DFT results

* AlGaN2 in Pmc2_1: GW (G0W0 from PBE) calculated minimum direct band gap 4.125 eV
* AlLaO3 in P2_1/m: PW91 calculated minimum direct band gap 4.514 eV; vs measured: AlLaO3 (R-3c): band gap 5.6 eV (single crystal, optical measurement)
* Al2GaInO6 in Cm: HSE06@PBE calculated minimum direct band gap 4.628 eV
* PbSc2S4 in Pnma: HSE06 calculated minimum direct band gap 2.713 eV
* Y2Mn2O7 in Fd-3m, spins alternating (001) planes: HSE06 calculated minimum direct band gap 2.842 eV, highest spin magnetic moment among all atomic sites 2.976 Bohr magnetons
* cubic ZrCaO3 in Pm-3m, under an applied pressure of 6 GPa: GGA-PBEsol calculated minimum direct band gap 3.570 eV
* TiSiC2 in P3m1: HSE06 calculated minimum direct band gap 2.232 eV
* GeSi4 in R3m, (10-10) in-plane biaxial strain of +2%: HSE06 calculated minimum direct band gap 1.853 eV
* SnAg2BaS4 in I222, (001) in-plane biaxial strain of +1%: PBE0@PBE calculated minimum direct band gap 2.815 eV
* Pb3GeSSe2Te, 2D form: HSE06 calculated minimum direct band gap 1.607 eV
* AlB3N2P2 in P-6m2: r²SCAN+rVV10 calculated minimum direct band gap 0.189 eV
* Al5Sb4As in I-4: r²SCAN calculated minimum direct band gap 2.049 eV
* SiGe in Pmma, (100) in-plane biaxial strain of -1%: GGA-PBE calculated minimum direct band gap 0.482 eV
* wadsleyite (Mg2SiO4), under uniaxial strain of +1% in the [001] direction: HSE06@PBE calculated minimum direct band gap 6.600 eV; vs measured: unstrained Mg2SiO4 (Pnma): optical gap 8.4 eV (optical absorption and reflectivity)
* CsLiSO in P3m1: GW (G0W0 from PBEsol) calculated minimum direct band gap 2.507 eV
* ferroelectric TaLiO3 in R3c, (0001) in-plane biaxial strain of -3%: LDA calculated minimum direct band gap 3.762 eV; vs measured: unstrained TaLiO3 (R3c): smallest direct gap 4.9 eV (298 K)